Simulation summary

crystal & space group & case & method & computed E_gap [eV] & experimental value \\
\hline
MgGeO3 & C2/m & +1% biaxial strain in the (001) plane & revPBE+D3(BJ) & 2.85 & unstrained MgGeO3 (Pbca): optical gap 5.68 eV (polycrystal, 295 K, diffuse reflectance) \\
ordered Zr0.5Ti0.5O2 & No. 119 & under biaxial strain of -3% in the (001) plane & PBE & 2.45 & unstrained Zr0.5Ti0.5O2 (alloy, Pbcn): band gap 3.65 eV (diffuse reflectance at room temperature) \\
K4Sb3Br3 & Cm & - & SCAN & 0.00 & - \\
magnesium monosulfide (MgS) & No. 186 & - & WC & 3.31 & - \\